Calculated properties

trigonal W2SSe3 (#156), neutral sulfur-on-selenium antisite defect (S(Se)) (site 2 of 3), 24-atom cell, from the pure elements
functional: MACE-MPA-0 (machine-learned potential)
remark: doubtful: it includes the strain energy of another functional's geometry
defect formation energy: -0.43 eV

trigonal ZnBeO2(11-20) slab (#156), 7.4 Å film
functional: rSCAN
ionisation energy: 6.32 eV

monoclinic TaTi2HfSi8 (#6), neutral hafnium-on-titanium antisite defect (Hf(Ti)) (site 2 of 2), 24-atom cell, from the pure elements
functional: r²SCAN
defect formation energy: 0.08 eV

skippenite (Bi2Se2Te) (#166), neutral bismuth-on-selenium antisite defect (Bi(Se)), 35-atom cell
functional: PBE+D3(BJ)
remark: doubtful: the moment doesn't fit the electron count, so bands are partly filled on this k-mesh
total spin moment per cell: 0.673 μ_B
maximum spin magnetic moment on a single atom: 0.077 μ_B

AlBP2 (P-4m2)
functional: WC
remark: doubtful: it includes the strain energy of another functional's geometry
mixing energy relative to AlP and BP in the F-43m structure: 260.3 meV per atom

Mg2Hg2S3Se (R3m), (11-20) surface, 4.2 Å film
functional: PBE+D3(BJ)
ionisation energy: 6.12 eV

rhombohedral ZnGaInO4(11-20) slab (#160), 5.0 Å film
functional: GGA-PBEsol
computed band gap E_g: 1.19 eV
experiment: bulk ZnGaInO4 (R-3m): band gap = 3.27 eV (powder, optical gap)

monoclinic Mo5W (#10)
functional: GGA-PBEsol
V/N: 15.4 Å3/atom

rutile ZnF2(001) slab, 7.9 Å film
functional: GGA-PBE
mean nearest-neighbour (NN) spacing: 1.971 Å
distance between the top and bottom atomic planes of the slab: 6.443 Å
shortest nearest-neighbor distance: 1.895 Å

orthorhombic GaIn2AlAs2P2 (#35)
functional: GGA-PBEsol
mixing energy relative to AlIn2GaAs4 and AlIn2GaP4 in the P-42m structure: 6.514 meV per atom

MnP-type IrSi(001) slab (#62), 9.4 Å film
functional: GGA-PBEsol
mean nearest-neighbour (NN) spacing: 2.384 Å
distance between the top and bottom atomic planes of the slab: 8.342 Å
shortest nearest-neighbor distance: 2.371 Å

monoclinic Sn3ZrSe7S (#8)
functional: PBE+D3(BJ)
V/N: 25.0 Å3/atom

tetragonal GaAgAuCo(110) slab (#99), 8.2 Å film
functional: optB88-vdW
work function Φ: 4.91 eV

L12 Au3Li
functional: revPBE
⟨v_F⟩: 8.204 10⁵ m/s

Cd2SSe (R-3m), neutral S vacancy, 28-atom cell
functional: GGA-PBEsol
average DOS within approximately ±0.4 eV of the Fermi level: 0.128 states/eV per atom

monoclinic Sn2MgO3(010) slab (#11), 6.0 Å film
functional: PBE0@PBE
CBM depth below vacuum: 2.48 eV